DFT results

| formula | space group | case | method | volume per atom [Å³/atom] | measured |
|---|---|---|---|---|---|
| ordered Ba0.5Ca0.5O | P-6m2 | - | r2SCAN+D3(BJ) | 17 | - |
| ordered Hg0.25Cd0.75S0.75Se0.25 | P3m1 | - | DFT (r2SCAN) | 26 | - |
| InGaTe2 | P-6m2 | +0.8% biaxial strain in the (0001) plane | PET-OMAD-S+D3(BJ) (machine-learned potential) | 31 | - |
| BaSc2ZrO6 | P21/c | - | MACE-MPA-0 (machine-learned potential) | 16 | - |
| Cs2O | R-3m | uniaxially strained by -1.5% along [1-100] | DFT (PBE) | 39 | unstrained Cs2O (R-3m): volume 33.10 Å³/atom (diffraction) |
| Ni2Cr3Ge | I-42d | - | DFT (PBE) | 13 | - |
| ordered Hf0.5Ti0.5N | P4/mmm | (001) plane strained biaxially by -1% | LAK | 11 | - |
| VHf2AlO8 | I-4 | (001) plane strained biaxially by +3.6% | PET-OMat-S (machine-learned potential) | 11 | - |
| MgAg2Sc | Fm-3m | - | PET-OMAD-S (machine-learned potential) | 18 | - |
| gray tin (Sn) | - | under an applied pressure of 6 GPa | optB88-vdW | 33 | Sn (Fd-3m) at ambient pressure: volume 34.19 Å³/atom (diffraction) |
| Ga2TeSe | P-6m2 | -0.8% uniaxial strain along [11-20] | PBE+D3(BJ) | 27 | - |
| Pb2ZrHfO6 | Pmm2 | - | DFT (PBEsol) | 14 | - |
| Cu7Ag2NiPt2 | Pmmm | (001) plane strained biaxially by -3.6% | DFT (PBEsol) | 12 | - |
| SnPb | R-3m | (10-10) plane strained biaxially by -1.5% | DFT (PBEsol) | 28 | - |
| Al4Se3S | P3m1 | - | PET-MAD-S 1.6+D3(BJ) (machine-learned potential) | 24 | - |
| WTa | Pm-3m | - | EAM (force field) | 17 | - |
| ordered Hf0.5Zr0.5SnO4 | Pmmm | - | PET-OMat-S (machine-learned potential) | 13 | - |
| AuSbS2 | C2/m | under an applied pressure of 4 GPa | DFT (PBE) | 20 | - |
| Pd6TiGe3Si3 | P-6m2 | - | PET-OMat-S (machine-learned potential) | 16 | - |
| Zn3As2S2Cl8 | C2/m | under an applied pressure of 4 GPa | SevenNet-l3i5 (machine-learned potential) | 21 | - |
| Ga7Sb4As3 | R3m | - | DFT (LDA) | 26 | - |
| CuAu-ordered Al0.5Ga0.5N | P-4m2 | - | WC | 11 | - |
| ordered Ta0.5Nb0.5P | Pmm2 | uniaxially strained by +0.8% along [010] | DFT (PBE) | 16 | - |
| ordered Mg0.5Zn0.5H2O2 | P2/m | (100) plane strained biaxially by +2.4% | MACE-MPA-0+D3(BJ) (machine-learned potential) | 8 | - |
| Ti11MgSi8 | P4/m | - | PET-OMat-S (machine-learned potential) | 15 | - |
| ZnCuCl4 | P-4m2 | - | PBE+D3(BJ) | 23 | - |
| ordered In0.5Ga0.5P | P3m1 | - | PET-OMat-S+D3(BJ) (machine-learned potential) | 23 | - |
| MoW2NbSe8 | Pmm2 | uniaxially strained by -1.5% along [001] | PBE+D3(BJ) | 20 | - |
| rutile (TiO2) | - | - | LDA+U | 10 | volume 10.38 Å³/atom (diffraction) |
| GaBaGeH | P3m1 | - | DFT (PBEsol) | 21 | - |
| GeSc2Se2Te2 | R3m | under an applied pressure of 3 GPa | DFT (LDA) | 24 | - |
| Sn6CuAg5 | P-3m1 | - | DFT (LDA) | 21 | - |